DFT results

Ta₄Zr₄SiCN₄ (space group C222) was studied in DFT (PBEsol), where its mean atomic volume equals 13.8 Å³ per atom.

Within r2SCAN+D4, cubic rubidium zinc fluoride is found to have a mean atomic volume of 13.8 Å³ per atom. When RbZnF3 (P63/mmc) is measured, the volume is 14.50 Å³/atom (diffraction).

In4Ga2NSb5 (space group P3m1) was studied in vdW-DF-C09, where its mean atomic volume equals 29.9 Å³ per atom.

Within DFT (PBE), ordered Si₀.₅Ge₀.₅ (space group I4̄m2) is found to have a mean atomic volume of 17.4 Å³ per atom.